Simulation summary

According to HSEsol, MgZnTe2 (R3m) has an enthalpy of formation of -0.8 eV atom⁻¹.
At the r2SCAN+rVV10 level, CsBaI3 (No. 62) shows a mean atomic volume of 48 Å³/atom.
According to r2SCAN, LaYOs4P4 (P4/mmm) has a calculated energy gap of 0.0 eV.
At the DD-RSH-CAM with spin-orbit coupling level, cubic perovskite barium metastannate shows a calculated energy gap of 4.2 eV. In the lab, BaSnO3 (Pm-3m) shows a band gap of 3.1 eV (perovskite).
According to r2SCAN+rVV10, antifluorite rubidium(I) oxide has a shear modulus μ of 12 GPa and an elastic modulus of 31 GPa.
According to r2SCAN, LuSBr (No. 59) has an enthalpy of formation of -2.2 eV atom⁻¹.
At the r2SCAN level, BaMn2H2 (No. 12) shows a largest local moment of 3.24 μ_B, a magnetization of 0.00 T, an abs(P(E_F)) of 0.0 % and a FM stabilisation energy against the most favourable competing order of -112.4 meV per magnetic atom.
At the r2SCAN level, MgNiZnSn (F-43m) shows a net magnetic moment μ of 0.0 μB per atom.
At the r2SCAN+rVV10 level, CoMnMoO6 (No. 113) shows a largest local moment of 2.43 μ_B, a magnetization of 0.00 T, an abs(P(E_F)) of 0.0 % and a FM stabilisation energy against the most favourable competing order of -9 meV per magnetic atom.
At the r2SCAN level, CaFe2O4-type strontium yttrate shows a mean atomic volume of 15 Å³/atom. Experiment gives it a volume of 14.58 Å³/atom (diffraction).
At the r2SCAN+rVV10 level, dibasic lead sulfate (No. 11) shows a calculated E_g^dir of 3.03 eV.
According to LDA, LaCuGa (No. 62) has a net magnetic moment μ of 0.0 μB per atom.
According to r2SCAN+rVV10, ThTl2PbPo4 (No. 10) has a mean atomic volume of 38 Å³/atom.
According to r2SCAN, Mn4Fe11Ga5 (No. 83) has a mean atomic volume of 12 Å³/atom.
According to r2SCAN+rVV10, Tl4CdI6 (No. 128) has a calculated E_g^dir of 2.32 eV. In experiments on it, the band gap is 2.8 eV (direct).
At the r2SCAN level, HoNiSb2 (No. 129) shows a mean atomic volume of 22 Å³/atom.
According to r2SCAN, TaO(AsO4) (No. 5) has a mean atomic volume of 12 Å³/atom.
According to PBE, Rh2CrGe (Fm-3m) has a net magnetic moment μ of 1.0 μB per atom.
According to r2SCAN, Gd2MgSeS3 (No. 166) has an enthalpy of formation of -2.1 eV atom⁻¹.
According to r2SCAN, KLaMg7As6 (No. 146) has an enthalpy of formation of -0.9 eV atom⁻¹.
At the PBE level, HoAu3 (No. 139) shows an enthalpy of formation of -0.7 eV atom⁻¹.
According to HSE06, RbSc2F7 (No. 123) has a net magnetic moment μ of 0.0 μB per atom.
At the r2SCAN+rVV10 level, PbF2 (P63/mmc) shows an enthalpy of formation of -2.5 eV atom⁻¹. As measured, PbF2 (phase not stated) has a formation enthalpy of -677 kJ/mol (298.15 K).
At the r2SCAN level, Mn2RhPt2 (No. 139) shows an enthalpy of formation of -0.5 eV atom⁻¹.
At the r2SCAN level, NbVN (No. 129) (NM calculation) shows a shear modulus μ of 153 GPa and an elastic modulus of 388 GPa.
According to r2SCAN, Cs2AuSn (P-42m) has a calculated energy gap of 0.8 eV.
At the r2SCAN level, Li4ZnIrO6 (No. 12) shows a largest local moment of 1.15 μ_B, a magnetization of 0.00 T and a FM stabilisation energy against the most favourable competing order of -25 meV per magnetic atom.
At the r2SCAN+rVV10 level, Cs2LiBiF6 (No. 225) (NM calculation) shows a calculated energy gap of 5.3 eV.
According to the learned potential PET-OMATPES, at its own relaxed structure and not DFT's, Ti2Co3Si (No. 194) has a volume V after geometry optimisation with a machine-learned force field of 12.06 Å³/atom, an E_f (MLIP energies, MLIP-relaxed geometries) of -0.510 eV atom⁻¹ and an energy relative to competing phases from a machine-learning potential at its own optimized geometries of 98 meV per atom.
According to r2SCAN+rVV10, manganese monotelluride (No. 139) has a mean atomic volume of 27 Å³/atom. Experimentally, MnTe (P63/mmc) has a volume of 25.08 Å³/atom (diffraction).
According to HSEsol, Rb2Zn3TeS3 (No. 14) has a calculated E_g^dir of 3.36 eV, a calculated SOC-corrected band gap of 3.25 eV, a ρ of 4.22 g/cm^3 and an energy relative to the most stable decomposition products of 33 meV per atom.
According to PBE, TmScO3 (No. 62) has an enthalpy of formation of -3.5 eV atom⁻¹.